DFT results

PBEsol run on tetragonal InZn4As3 in P4/mmm finished: ρ_calc = 6.166 g/cm^3, mean NN distance = 2.626 Å, unit-cell parameter a = 4.034 Å, unit-cell edge length c = 9.948 Å, average nearest-neighbor distance at the 20-coordinate In site = 3.706 Å
PBEsol run on TiMoH in Cm, -3% uniaxial strain along [001] finished: mean density of states in a window of roughly ±0.2 eV centred on EF = 0.713 states/eV per atom, mean Fermi speed = 3.580 10⁵ m/s, E_strained − E_unstrained = 5.265 meV atom⁻¹, uniaxial normal stress (compression negative) = -4.734 GPa
SevenNet-0 (machine-learned potential) run on orthorhombic WMo2 in Fmmm finished: ΔHf = -0.02 eV/atom
PBE run on monoclinic IrCo3Si4 in Pm, with the lattice vectors of IrPd3Si4 finished: mean density of states in a window of roughly ±0.2 eV centred on EF = 0.807 states/eV per atom, max. atomic spin moment ms = 0.000 μB
r2SCAN run on cubic CoTi2 in Fm-3m finished: atomic volume = 16.0 Å3/atom [experiment: CoTi2 (Fd-3m): volume 12.70 Å³/atom (diffraction)]
LDA run on hexagonal B2NP in P-6m2 finished: atomic volume = 11.7 Å3/atom
r2SCAN run on orthorhombic V3CrO4F4 in Ama2 finished: net magnetic moment μ = 0.75 μ_B/atom
MACE-MPA-0 (machine-learned potential) run on tetragonal AgPt2YO4 in I4/mmm finished: elastic constant C44 = 19.16 GPa, Voigt-Reuss-Hill Poisson ratio ν_VRH = 0.385
PBEsol run on monoclinic PdIrGeSi in Pm finished: average nearest-neighbor distance at the 10-coordinate Ir site = 2.655 Å
PBE0@PBE run on monoclinic PbGe3Si2N8 in Pm, uniaxial ε_[010] = -3.6%, ε⊥ = 0 finished: calculated band-gap energy = 2.96 eV
PBEsol run on monoclinic Ge3Si3N8 in C2, uniaxial [001] strain of +0.8% finished: calculated band-gap energy = 2.91 eV
PBEsol run on hexagonal Lu2CoIn3 in P63/mmc finished: atomic volume = 20.6 Å3/atom
PBEsol run on rutile tin dioxide in P42/mnm, uniaxial [001] strain of +1.5% finished: unit-cell parameter a = 4.747 Å, unit-cell edge length c = 3.265 Å, ρ_calc = 6.803 g/cm^3, mean NN distance = 2.059 Å, minimum distance from O to its nearest neighbors = 2.059 Å, longest O bond length in the first coordination shell = 2.085 Å [experiment: unstrained SnO2 (cassiterite, P42/mnm): density 7 g/cm³ (synthetic); unstrained SnO2 (rutile, P42/mnm): a = 4.737, c = 3.186 Å (low temperature)]
PET-OMAD-S+D3(BJ) (machine-learned potential) run on wurtzite indium antimonide finished: lowest zone-centre optic mode frequency (negative when imaginary) = 26.31 1/cm
r2SCAN run on orthorhombic MgZnSi2O6 in Pmc21 (remark: doubtful: it includes the strain energy of another functional's geometry) finished: ΔHf = -2.60 eV/atom
HSE06 run on orthorhombic barium disilicide finished: calculated minimum direct band gap = 1.360 eV [experiment: BaSi2 (Pnma): smallest direct gap 1.39 eV (film, 500 nm, 295 K, direct absorption edge from photocurrent spectrum)]